DFT results

* Be2PdO4 (space group Cmmm): LDA (VWN) calculated smallest valence-to-conduction band gap at the same k-point 1.692 eV
* SO2 (space group Aea2): rVV10 calculated smallest valence-to-conduction band gap at the same k-point 3.085 eV
* BiMgRbBr$_{6}$ (space group P312): LAK calculated smallest valence-to-conduction band gap at the same k-point 3.940 eV
* caesium peroxide (space group Cmce): GGA-PBEsol calculated smallest valence-to-conduction band gap at the same k-point 1.919 eV
* GaAl2BP4 (space group R3m): DD-RSH-CAM calculated smallest valence-to-conduction band gap at the same k-point 1.980 eV
* Hg$_{4}$Cd$_{2}$SOTe$_{4}$ (space group C2): AK13 (remark: doubtful: the gap is so narrow that the bands may be crossed or inverted) calculated smallest valence-to-conduction band gap at the same k-point 0.045 eV
* Hg2SbI2 (space group P-1): HSE06+D3(BJ) calculated smallest valence-to-conduction band gap at the same k-point 2.137 eV, hole eff. mass (directional harmonic avg.) 0.570 m_0, polycrystalline shear modulus in the Voigt-Reuss-Hill approximation 8.31 GPa, Young's modulus (Voigt–Reuss–Hill average) 21.45 GPa, polycrystalline Poisson's ratio ν (Hill average) 0.290
* Ag$_{2}$Cs$_{2}$SeTe (space group P-6m2), with the lattice vectors of Rb$_{2}$Ag$_{2}$SeTe: HSE calculated smallest valence-to-conduction band gap at the same k-point 1.085 eV
* Sr2PtH4 (space group I4/mmm), -1% biaxial strain in the (001) plane: vdW-DF3-opt1 calculated smallest valence-to-conduction band gap at the same k-point 1.309 eV
* ZnCu$_{2}$Br$_{4}$ (space group P-42m), 1.5 GPa: HSE calculated smallest valence-to-conduction band gap at the same k-point 2.814 eV
* SnCdAg$_{2}$Br$_{6}$ (space group R3), with the lattice vectors of Na$_{2}$CdSnBr$_{6}$: evGW0@r²SCAN calculated smallest valence-to-conduction band gap at the same k-point 3.931 eV
* Bi$_{2}$Sr$_{2}$O$_{2}$S$_{3}$ (space group C2/m): r²SCAN+rVV10 calculated smallest valence-to-conduction band gap at the same k-point 1.849 eV
* Ga$_{3}$AlCaO$_{7}$ (space group P1), uniaxial strain ε = -1% along [010]: HSE calculated smallest valence-to-conduction band gap at the same k-point 4.766 eV, energy difference ΔE with respect to the unstrained lattice 0.336 meV per atom, uniaxial normal stress (compression negative) -0.863 GPa
* tetradymite (Bi$_{2}$Te$_{2}$S), uniaxial strain ε = -3% along [11-20]: r²SCAN+rVV10 calculated smallest valence-to-conduction band gap at the same k-point 0.643 eV; vs measured: unstrained Bi2Te2S (R-3m): band gap = 0.22 eV (polycrystal, from the Seebeck coefficient against temperature)
* lithium orthoarsenate (space group I-42m): HSE calculated smallest valence-to-conduction band gap at the same k-point 6.713 eV, polycrystalline shear modulus in the Voigt-Reuss-Hill approximation 41.71 GPa, Young's modulus (Voigt–Reuss–Hill average) 104.8 GPa, elastic stiffness constant C$_{11}$ 105.6 GPa, elastic stiffness constant C$_{12}$ 49.74 GPa, elastic stiffness constant C$_{13}$ 57.86 GPa
* In$_{5}$AgTe$_{8}$ (space group P-42m): HSE calculated smallest valence-to-conduction band gap at the same k-point 1.115 eV; vs measured: In5AgTe8 (alloy, I-42m): band gap = 0.99 eV (UV-vis absorption)